Computed values

At the PBEsol level, CsBi (space group P4/mmm, No. 123) (remark: without LO-TO splitting) shows a highest-frequency Γ mode without LO–TO splitting of 90 cm⁻¹.
According to PBEsol+D3, AlSb (space group F-43m) (at 2 GPa) has a calculated bandgap energy of 1.12 eV. Experimentally, AlSb (zincblende, F-43m) at ambient pressure has a band gap of 1.6 eV (0 K).
At the PET-OMAD-S (machine-learned potential) level, wurtzite BeO (space group P6$_3$mc, No. 186) (at 3 GPa) shows a Voigt–Reuss–Hill shear modulus of 146.9 GPa, a Hill-averaged Young's modulus of 361.3 GPa, an elastic constant C$_{11}$ of 432.8 GPa, an elastic constant C$_{12}$ of 137.0 GPa, an elastic constant C$_{13}$ of 90.98 GPa and an elastic constant C$_{33}$ of 502.5 GPa. Experimentally, BeO (P63mc) at ambient pressure has a shear modulus of 145 GPa (ceramic, sample density 2.84 g/cm3, not fully dense) and a Young's modulus of 310 GPa (ceramic, 98% BeO). Experimentally, BeO (bromellite, P63mc) at ambient pressure has a C11 of 470 GPa (298 K), a C13 of 88 GPa and a C33 of 494 GPa. Experimentally, BeO (wurtzite, P63mc) at ambient pressure has a C12 of 126.5 GPa (single crystal, 298 K, adiabatic).
According to PBEsol, L12 TiPd$_3$ (+1.6% uniaxial strain along [001], other dimensions held) has a phonon-induced electrical resistivity parallel to the basal plane at room temperature of 13.18 micro-ohm cm, a c-axis electron-phonon resistivity at room temperature of 12.11 micro-ohm cm, an electron-phonon coupling constant λ of 0.071 and an average distance an electron travels between collisions at room temperature of 40.98 nm.
According to PBEsol, GaBSb$_2$ (space group P$\bar{4}$m2, No. 115) has an atomic volume of 22.8 Å³ per atom.
According to LAK, ordered Ta$_{0.5}$Nb$_{0.5}$C (space group R$\bar{3}$m, No. 166) (remark: doubtful: it includes the strain energy of another functional's geometry) has an E$_f$ of -0.64 eV/atom.
At the r2SCAN level, hexagonal WC (at 7.5 GPa) shows a bulk resistivity at room temperature of 11.6 micro-ohm cm. When WC (P-6m2) at ambient pressure is measured, the resistivity is 19.2 μΩ cm (printed as conductivity).
At the LAK level, HfSiC$_2$ (space group P$\bar{4}$m2, No. 115) (remark: without LO-TO splitting) shows a highest-frequency Γ mode without LO–TO splitting of 771 cm⁻¹.
According to PET-OMAD-S (machine-learned potential), TlBiSe$_2$ (space group R$\bar{3}$m, No. 166) has an incompressibility of 39 GPa. In experiments on it, the bulk modulus is 35.1 GPa (powder, equation of state under pressure).
At the revPBE level, LaAlGe (space group I4$_1$md, No. 109) (+1.2% biaxial strain in the (001) plane) (remark: doubtful) shows a D(E) averaged from about 0.2 eV below to about 0.2 eV above E$_F$ of 0.274 states/eV per atom.
According to LDA, K4ClF3 (space group Pm-3m) (remark: doubtful) has an orientationally averaged effective hole mass (harmonic average) of 1.982 m₀.
At the PBEsol level, CaGaSiH (space group P3m1, No. 156) (-1.5% biaxial strain in the (0001) plane) shows an a-axis length of 3.993 Å, a cell length c of 4.664 Å, a crystallographic density D$_x$ of 3.582 g/cc, a shortest Ca–neighbor distance in the first coordination shell of 2.324 Å and a largest Ca–ligand distance in the first coordination shell of 2.324 Å. In the lab, unstrained CaGaSiH (P3m1) shows a = 4.091, c = 4.763 Å (diffraction).
According to r2SCAN, AlTiCN (space group R3m) has a D(E) averaged from about 0.2 eV below to about 0.2 eV above E$_F$ of 0.031 states/eV per atom.
According to PBEsol, AgAl$_5$ (space group P2/m, No. 10) has a D(E) averaged from about 0.2 eV below to about 0.2 eV above E$_F$ of 0.361 states/eV per atom, an intraband plasma frequency ω$_p$ (isotropic average) of 8.853 eV and an orientation-averaged ρλ product of 7.679 10⁻¹⁶ Ω m².
According to WC, TaN (space group I41md) has a calculated minimum direct energy gap of 0.839 eV.
According to PET-OMat-S (machine-learned potential), beta-SiC has an atomic volume of 10.5 Å³ per atom. In experiments on it, the volume is 10.35 Å³/atom (diffraction).